[LAK] tetragonal InAlO₃ (I4/mcm), lattice parameters set to LaAlO₃ values: theoretical smallest direct gap = 0.947 eV
[HSE06@PBE] cubic perovskite KNbO₃: theoretical smallest direct gap = 4.042 eV
[r2SCAN+D3(BJ)] CdCl2 (R-3m), +1.5% biaxial strain in the (0001) plane, other dimensions held: theoretical smallest direct gap = 4.177 eV [measured: unstrained CdCl2 (R-3m): band gap = 6.4 eV (single crystal, near-normal-incidence reflectance)]
[PBE] orthorhombic ordered Hf₀.₂₅Ti₀.₇₅O₂ (Immm), uniaxially strained by -1% along [010]: theoretical smallest direct gap = 2.045 eV
[rev-vdW-DF2] tetragonal Mg₂CdPbO₄ (P4mm): theoretical smallest direct gap = 1.018 eV
[PBEsol] CsTlCl3 (Fm-3m): theoretical smallest direct gap = 1.331 eV
[rSCAN] orthorhombic ordered Sn₀.₂₅Ge₀.₂₅Si₀.₅O₂ (Pmmm), uniaxially strained by +0.8% along [010]: theoretical smallest direct gap = 3.159 eV
[HSE06@PBE] tetragonal BaPbSn₂O₆ (P4/mmm), uniaxially strained by -1% along [110]: theoretical smallest direct gap = 3.092 eV
[LDA] RbPbIClBr (Pmmm): theoretical smallest direct gap = 0.959 eV
[HSE06] cubic Rb₃ScI₆ (Fm3̄m), lattice parameters set to K₃ScI₆ values: theoretical smallest direct gap = 3.644 eV
[revPBE] Cu2ClBr (Amm2) (remark: doubtful: the gap is so narrow that the bands may be crossed or inverted): theoretical smallest direct gap = 0.860 eV
[GW (G₀W₀@PBE)] trigonal ZrSiC₂ (P3m1): theoretical smallest direct gap = 1.370 eV
[HSE06@PBE] trigonal C₂Si (P3m1), ε_biax = -1.2% in the (0001) plane: theoretical smallest direct gap = 4.155 eV
[r²SCAN] orthorhombic BaSi₆N₈ (Imm2): theoretical smallest direct gap = 4.177 eV
[PBEsol+D3] hexagonal BeF₂ (P6₂22): theoretical smallest direct gap = 8.099 eV
[r2SCAN+D3(BJ)-ATM] RbTaO3 (Pm-3m): theoretical smallest direct gap = 3.002 eV